DFT results

Crystal, Space group, Case, Theory, Result, expt.
SiN2, Pa-3, -, r2SCAN meta-GGA, shear modulus 369 GPa; elastic modulus 820 GPa, -
ordered SrSe0.5S0.5, "R-3m, No. 166", -, DD-RSH-CAM with spin-orbit coupling, "calculated smallest vertical gap relative to the band gap Eg, both from DD-RSH-CAM 0.63 eV", -
Al2Ni(213), "I4/mmm, No. 139", no spin, r2SCAN meta-GGA, E_surf 1.80 J/m^2, -
orthorhombic calcium zirconate, "Pnma, No. 62", -, r2SCAN+rVV10, V/N 12.8 Å³ per atom, volume 12.87 Å³/atom (diffraction)
Ba2NiSn6, "Amm2, No. 38", -, r2SCAN meta-GGA, net magnetic moment μ 0.00 μB/atom, -
Gd2Mo2O7, "I4_1/a, No. 88", -, r2SCAN+U, magnetisation μ0M 1.50 T; energetic preference for ferromagnetism over the lowest-lying alternative ordering 1 meV per magnetic atom, "Gd2Mo2O7 (cubic pyrochlore, Fd-3m): saturation moment per atom 1.436 μB (powder, 2.5 K, magnetisation)"
InNZr3(100), "Pm-3m, No. 221", -, r2SCAN meta-GGA, "Ead (intact N2, r2SCAN) -3.68 eV", -
As4Sr3(010), "Fdd2, No. 43", -, r2SCAN+rVV10, ionization potential 3.52 eV, -